{"formula": "MoSeTe", "sg": "P63mc", "xc": "r2SCAN+rVV10", "calculated band-gap energy [eV]": 0.81}
{"formula": "HfNb2TiO8", "sg": "Pm", "case": "uniaxial strain ∥ [100]: +1.2%", "xc": "PBEsol", "calculated band-gap energy [eV]": 0.00}
{"formula": "Y2In2AlN5", "sg": "R-3m", "xc": "PBE", "calculated band-gap energy [eV]": 1.42}
{"formula": "InAlP2", "sg": "P3m1", "expt.": "Al0.5In0.5P (alloy, F-43m): smallest direct gap 2.69 eV (film, 5 K)", "xc": "LDA", "calculated band-gap energy [eV]": 1.32}
{"formula": "ScLuO3", "sg": "P3m1", "xc": "HSE06", "calculated band-gap energy [eV]": 5.41}
{"formula": "Sn3GeO4", "sg": "P21", "case": "-3% biaxial strain in the (010) plane", "xc": "LDA", "calculated band-gap energy [eV]": 0.99}
{"formula": "In4PSb3", "sg": "Pmm2", "xc": "r2SCAN+rVV10", "calculated band-gap energy [eV]": 0.00}
{"formula": "α-Bi2Pd", "sg": "C2/m", "case": "initial space group P-1", "expt.": "band gap 0 eV (a metal, no gap)", "xc": "r2SCAN+rVV10", "calculated band-gap energy [eV]": 0.00}
{"formula": "cadmium oxide", "case": "2D slab", "xc": "HSE06", "remark": "doubtful: the step to a band edge, which was taken from another method's bands, may not hold here", "calculated band-gap energy [eV]": 1.09}
{"formula": "W2MoCrN4", "sg": "Cm", "xc": "PBE", "remark": "doubtful", "calculated band-gap energy [eV]": 0.00}
{"formula": "AuSn8Sb", "sg": "C222", "xc": "r2SCAN", "calculated band-gap energy [eV]": 0.00}
{"formula": "tungsten monoxide", "sg": "Pm-3m", "xc": "WC", "calculated band-gap energy [eV]": 0.00}
{"formula": "silica", "sg": "Cmce", "case": "+1.5% axial strain along [010] at fixed cross-section", "expt.": "unstrained SiO2 (quartz, P3121): band gap 9.0 eV (approximate)", "xc": "HSE06@PBE", "calculated band-gap energy [eV]": 7.17}
{"formula": "PbSiP2", "sg": "R3m", "case": "at 2 GPa", "xc": "HSEsol", "calculated band-gap energy [eV]": 0.32}
{"formula": "Ge3Si3N8", "sg": "C2", "case": "+1.2% uniaxial strain along [100]", "xc": "HSE06@PBE", "calculated band-gap energy [eV]": 4.17}
{"formula": "Mg4SnZnO6", "sg": "P2/m", "case": "at 2 GPa", "xc": "PBEsol", "calculated band-gap energy [eV]": 0.86}